Computed values

* ScAu (space group Pm-3m): DFT (LDA) (remark: without LO-TO splitting) ω$_{max}$(Γ) 157 cm⁻¹
* KLaS$_{2}$ (space group R-3m), under biaxial strain of +1.5% in the (0001) plane: DFT (LDA) (remark: without LO-TO splitting) ω$_{max}$(Γ) 240 cm⁻¹
* gamma-VH$_{2}$: DFT-PBEsol (remark: without LO-TO splitting) ω$_{max}$(Γ) 1383 cm⁻¹
* CsLaS2 (space group R-3m): PET-OMAD-S (machine-learned potential) (remark: without LO-TO splitting) ω$_{max}$(Γ) 221 cm⁻¹
* TiSi (space group Fm-3m): DFT-PBEsol (remark: without LO-TO splitting) ω$_{max}$(Γ) 412 cm⁻¹
* SrAlSiH (space group P3m1): PET-OMAD-S (machine-learned potential) (remark: without LO-TO splitting) ω$_{max}$(Γ) 1179 cm⁻¹
* cubic double perovskite Ba$_{2}$MgWO$_{6}$: DFT-PBEsol (remark: without LO-TO splitting) ω$_{max}$(Γ) 806 cm⁻¹ [experiment: highest zone-centre phonon 817 cm⁻¹ (ordered perovskite, nu1 mode of WO6 octahedron, Raman)]
* Ti$_{2}$NbCN$_{2}$ (space group P3m1): PET-OMAD-S (machine-learned potential) (remark: without LO-TO splitting) ω$_{max}$(Γ) 667 cm⁻¹
* Re$_{3}$Os (space group Pm-3n): PET-OMat-S (machine-learned potential) (remark: without LO-TO splitting) ω$_{max}$(Γ) 243 cm⁻¹
* IrRhAl$_{2}$ (space group P3m1): DFT-r2SCAN (remark: without LO-TO splitting) ω$_{max}$(Γ) 389 cm⁻¹
* B2 RuAl (space group Pm-3m): DFT-PBEsol (remark: without LO-TO splitting) ω$_{max}$(Γ) 321 cm⁻¹
* Al2GaN3 (space group P-3m1): DFT-PBEsol (remark: without LO-TO splitting) ω$_{max}$(Γ) 762 cm⁻¹
* Nb$_{2}$Si$_{2}$C$_{3}$ (space group I4/mmm): DFT-r2SCAN (remark: without LO-TO splitting) ω$_{max}$(Γ) 718 cm⁻¹
* rock-salt HfC (space group Fm-3m): DFT (LDA) (remark: without LO-TO splitting) ω$_{max}$(Γ) 461 cm⁻¹
* SrAu$_{2}$Si$_{2}$ (space group I4/mmm): PET-OMAD-S (machine-learned potential) (remark: without LO-TO splitting) ω$_{max}$(Γ) 387 cm⁻¹
* CdZnTe$_{2}$ (space group P-4m2): DFT-PBEsol (remark: without LO-TO splitting) ω$_{max}$(Γ) 171 cm⁻¹
* TiWCuAl (space group F-43m): DFT-PBEsol (remark: without LO-TO splitting) ω$_{max}$(Γ) 297 cm⁻¹
* hcp Ag (space group P6$_{3}$/mmc), under biaxial strain of +1% in the (0001) plane: EAM (force field) (remark: without LO-TO splitting) ω$_{max}$(Γ) 172 cm⁻¹
* zinc-blende ZnS, under uniaxial strain of -1% in the [111] direction: DFT-PBEsol (remark: without LO-TO splitting) ω$_{max}$(Γ) 284 cm⁻¹ [experiment: unstrained ZnS (F-43m): highest zone-centre phonon 277 cm⁻¹ (Raman scattering at room temperature)]
* NaCl, P = 6 GPa: PET-OMAD-S (machine-learned potential) (remark: without LO-TO splitting) ω$_{max}$(Γ) 238 cm⁻¹ [experiment: NaCl (Fm-3m): highest zone-centre phonon 164 cm⁻¹ (film, far-infrared transmission)]
* WVC$_{2}$ (space group P-6m2): DFT-PBEsol (remark: without LO-TO splitting) ω$_{max}$(Γ) 757 cm⁻¹
* MgZn$_{2}$S$_{2}$Se (space group I-4m2): PET-OMat-S (machine-learned potential) (remark: without LO-TO splitting) ω$_{max}$(Γ) 350 cm⁻¹
* KCu2Se2 (space group I4/mmm): PET-OMAD-S (machine-learned potential) (remark: without LO-TO splitting) ω$_{max}$(Γ) 199 cm⁻¹
* Hf$_{2}$VN$_{3}$ (space group P-3m1): PET-MAD-S 1.6 (machine-learned potential) (remark: without LO-TO splitting) ω$_{max}$(Γ) 580 cm⁻¹
* D022 TaAl$_{3}$, under biaxial strain of -1.2% in the (110) plane: DFT-PBEsol (remark: without LO-TO splitting) ω$_{max}$(Γ) 382 cm⁻¹
* BaScGeH (space group P-6m2): DFT-r2SCAN (remark: without LO-TO splitting) ω$_{max}$(Γ) 795 cm⁻¹
* lithium niobite (LiNbO$_{2}$): DFT-PBEsol (remark: without LO-TO splitting) ω$_{max}$(Γ) 704 cm⁻¹
* CsCl-type RhGa: PET-OMAD-S (machine-learned potential) (remark: without LO-TO splitting) ω$_{max}$(Γ) 190 cm⁻¹
* Mo$_{3}$Ni (space group Pm-3m): PET-OMAD-S (machine-learned potential) (remark: without LO-TO splitting) ω$_{max}$(Γ) 243 cm⁻¹
* Nb2MoCN2 (space group P3m1, no. 156): PET-MAD-S 1.6 (machine-learned potential) (remark: without LO-TO splitting) ω$_{max}$(Γ) 676 cm⁻¹
* chalcopyrite CuAlSe$_{2}$ (space group I-42d): PET-OMAD-S (machine-learned potential) (remark: without LO-TO splitting) ω$_{max}$(Γ) 354 cm⁻¹
* B1 ScAs, under biaxial strain of -2.4% in the (001) plane: DFT-PBEsol (remark: without LO-TO splitting) ω$_{max}$(Γ) 285 cm⁻¹